Experimentally, Co1 Ge1 Pr1 (P4/nmm) has a = 4.149, c = 6.856 Å (diffraction). At the GGA-PBEsol level, Co1 Ge1 Pr1 [No. 129] shows a lattice constant a of 4.040 Å and a cell length c of 6.718 Å.

According to EAM (force field), Fe1 Ni3 Pd1 Zr1 [No. 160] (remark: doubtful: the cell and its end members may not have kept one structure) has a mixing enthalpy with respect to F-43m ZrFeNi4 and F-43m ZrFePd4 of 49.06 meV atom⁻¹.

At the rVV10 level, Al2 Hf1 Ti2 (100) [No. 127] (14.7 Å film) (remark: doubtful: it includes the strain energy of another functional's geometry) shows an E_surf of 2.1 J/m2.

At the GGA-PBEsol level, a Nb_V center in A15 V3Co (1 in 24) shows a density of states within about 0.4 eV of the Fermi energy of 1.042 states/eV per atom.